DFT results

In the lab, AgCrSe2 (hexagonal delafossite-type, polar R3m) shows a saturation moment per atom of 0.7 μB (single crystal, in a saturating field, pulsed-field magnetization).
Task: estimate the DFT-PBE result for AgCrSe₂ (silver chromium diselenide) (R-3m, No. 166).
Answer: magnetization M 0.75 μB per atom

Q: What does DFT-PBE give for Mn₂TiP₁₂ (C2/c, No. 15)?
A: The magnetization M is 0.03 μB per atom.

Q: What does DFT (LDA) give for CuFeSi₂ (Pmn2₁, No. 31)?
A: The magnetization M is 0.23 μB per atom.

Q: What does rVV10 give for GaInCuO₄ (R3m, No. 160)?
A: The magnetization M is 0.15 μB per atom.

Task: estimate the DFT (LDA) result for PdCo₃ (Imm2, No. 44) (uniaxial strain ε = -3% along [100]).
Answer: magnetization M 1.35 μB per atom

Q: What does DFT-r2SCAN give for NiCoFeTi (Pmm2, No. 25) (lattice fixed to that of MnFeCoNi) (remark: doubtful)?
A: The magnetization M is 0.71 μB per atom.

Task: estimate the DFT-HSE06 result for GaMo₄Se₄S₄ (Cm, No. 8) (uniaxial strain ε = -2.25% along [001]).
Answer: magnetization M 0.08 μB per atom

Task: estimate the DFT-PBE result for Ru₄Mn₂NbTa (R-3m, No. 166) (under biaxial strain of -3% in the (0001) plane, other dimensions fixed).
Answer: magnetization M 1.00 μB per atom

Q: What does DFT-r2SCAN give for CaMnSi (P4/nmm) (+1.5% uniaxial strain along [001])?
A: The magnetization M is 0.80 μB per atom.

Task: estimate the DFT-r2SCAN result for ErNbO₄ (erbium niobate) (I-4m2, No. 119).
Answer: magnetization M 0.50 μB per atom

Task: estimate the DFT-PBEsol result for GaInMn₆C₂ (Fm-3m, No. 225) (AFM, alternating (111) planes).
Answer: magnetization M 0.01 μB per atom

Q: What does DFT-PBE give for Al₂Co₂Ti (I4/mmm, No. 139) ((001)-plane biaxial strain: +1%)?
A: The magnetization M is 0.51 μB per atom.